According to HSE06@PBE, H2LiNO3 in P21/c has a calculated E_g (direct) of 4.757 eV.
Experiment gives SiO2 (P42/mnm) an optical gap of 8.75 eV (single crystal, 290 K, optical absorption threshold). At the HSE06@PBE level, α-cristobalite silicon dioxide shows a calculated E_g (direct) of 7.373 eV.
At the MS2 level, a free-standing 2D crystal of PtS4Sn in C2/m (3L) shows a calculated E_g (direct) of 1.350 eV.
At the HSE06@PBE level, BaSrHf2O6 in I-42m shows a calculated E_g (direct) of 5.740 eV.
At the DFT (PBEsol) level, the (010) surface of GaAlAs2 in Cm (4.0 Å film) shows a calculated E_g (direct) of 1.894 eV.
As measured, bulk InP (cubic (-43m), F-43m) has a band gap of 1.35 eV. At the HSE06@PBE level, the (1 1 0) zincblende indium(III) phosphide surface (10.5-Å-thick slab) shows a calculated E_g (direct) of 1.624 eV.
As measured, bulk SnS2 (P-3m1) has a smallest direct gap of 2.88 eV (optical measurement). According to DFT (PBEsol), the (1 1 0) tin(IV) sulfide surface in I-42d (12.2-Å-thick slab) has a calculated E_g (direct) of 1.505 eV.
In experiments on PbBr2 (Pnma), the optical gap is 3.97 eV (8 K, polarized reflectance). At the HSE06@PBE level, lead(II) bromide in P3m1 shows a calculated E_g (direct) of 3.308 eV.